Computed values

Crystal	Symmetry	System	Functional	Remark	Result	measured
ScV2N2Br	P-6m2	(11-20) surface, 4.7 Å film	DFT-PBE	-	density of states within about 0.2 eV of the Fermi level 0.664 states/eV per atom	-
rosiaite-type lead metaantimonate (11-20) surface	-	8.1 Å thick film	DFT-PBE	-	electron affinity 4.9 eV	-
CuAl2-type Ta2Ni	I4/mcm	(101) surface, 3.8 Å film	DFT (r2SCAN)	doubtful: it includes the strain energy of another functional's geometry	surface energy 2.9 J/m²	-
delafossite CuRhO₂	R-3m, rhombohedral	-	DFT-PBE	-	theoretical band gap 0.7 eV	optical gap 1.9 eV (roughly, at an unstated temperature, by diffuse reflectance, on a powder)
WMoS3Se	P3m1	neutral S vacancy (site 2 of 3), 24-atom cell	PBE+D3(BJ)	-	mean outward shift of the defect site's first shell of neighbours -0.028 Å; largest shift of a host atom 0.036 Å	-
2H delafossite copper aluminum oxide	-	neutral missing Al atom (VAl), 32-atom simulation cell, -2.4% equibiaxial strain parallel to (0001)	DFT-PBE	-	mean outward shift of the defect site's first shell of neighbours 0.120 Å; largest shift of a host atom 0.120 Å	-
willemite-II Si3N4	I-43d	In substituting for Si, 8.33% In	r2SCANh	-	theoretical widest gap near the Fermi level 4.641 eV; theoretical gap between filled and empty levels 0.000 eV; net spin moment of the cell 0.986 μB; largest spin moment on one atom 0.093 μB	undoped Si3N4 (amorphous): band gap 5.0 eV (stoichiometric)
HfVSe2Te2	Pm	sheet, 2 layers	PBE+D3(BJ)	-	magnetic moment 0.2 μB per atom	-
K₂Na₂AsCl	Pmn2₁, orthorhombic	-	DFT (r2SCAN)	-	theoretical band gap 0.2 eV	-
6R-tantalum diselenide	-	isolated sheet, 2 monolayers	PBE+D3(BJ)	-	mean distance to the nearest neighbour 2.597 Å; height between the outermost atoms 9.546 Å; mean spacing of the layers 6.195 Å	-
Pb2SnSe3	P-3m1	(11-20) surface, 4.3 Å film	DFT-PBEsol	-	surface energy 0.3 J/m²	-
scandium zinc indium oxide ScZnInO₄	Imma, orthorhombic	neutral Zn-on-Sc antisite defect (ZnSc), 28 atoms per supercell, pure elements as reference	DFT-PBE	-	formation energy 6.9 eV	-
ordered Zr₀.₅Ti₀.₅N (110) surface	P4/mmm, tetragonal	6.6 Å thick film	DFT-PBEsol	-	work function 2.5 eV	-
Bi₂Sb₂SeSTe₄	-	neutral missing Te atom (VTe) (site 4 of 4) in a sheet, 20 atoms per supercell	r2SCAN+D3(BJ)	doubtful	electron affinity 5.1 eV	-
In2BrI	Amm2	sheet, 1 layer	DFT (LDA)	-	hole mass (harmonic mean over directions) 0.493 m_e	-
In6Te5S	-	sheet	RPBE	doubtful	ionization energy 5.5 eV	-
titanium gallium oxide TiGa₃O₆	R3, rhombohedral	-	RPBE	-	theoretical band gap 0.0 eV	-
ordered W₀.₅Mo₀.₅ (100) surface	C2/m, monoclinic	13.3 Å thick film	r2SCAN+SOC	-	density of states within about 0.2 eV of the Fermi level 0.603 states/eV per atom	-
Ga₈P₇N	Fm-3m, cubic	-	DFT (LDA)	-	theoretical band gap 0.0 eV	-
GST124	-	neutral missing Ge atom (VGe) in a sheet, 28 atoms per supercell, pure elements as reference	MACE-MPA-0 (machine-learned potential)	-	formation energy 1.0 eV	-
B1 titanium carbide	-	-	DFT-PBEsol	-	density of states within about 0.4 eV of the Fermi level 0.159 states/eV per atom; shear modulus (Hill average) 191.2 GPa; Young's modulus (Hill average) 463.6 GPa; elastic constant C11 554.5 GPa; elastic constant C12 125.6 GPa; elastic constant C44 177.1 GPa	shear modulus 188 GPa (isotropic average), Young's modulus 450 GPa, C11 514.5 GPa, C12 113 GPa (NaCl structure), C44 177 GPa (single crystal)
rock-salt PbSe	Fm-3m	-	AM05	-	bulk modulus 50 GPa	bulk modulus 48.5 GPa
NbO2	P63/mmc	sheet, 3 layers	DFT (r2SCAN)	-	work function 7.2 eV	-
SnSiO4	P21/c	(010) surface, 6.8 Å film	hybrid DFT (HSE06)	-	ionization energy 9.1 eV	-